First-principles data

Q: What does RPBE give for ScAlO3 in C2/m (remark: doubtful)?
A: The directionally averaged hole effective mass (harmonic mean) is 2.304 m_e.

In experiments on unstrained NiFe (P4/mmm), the volume is 11.49 Å³/atom (diffraction).
Task: estimate the MACE-MPA-0 (machine-learned potential) result for L10 NiFe in P4/mmm (+1% uniaxial strain along [100]).
Answer: average volume per atom 11.4 Å³/atom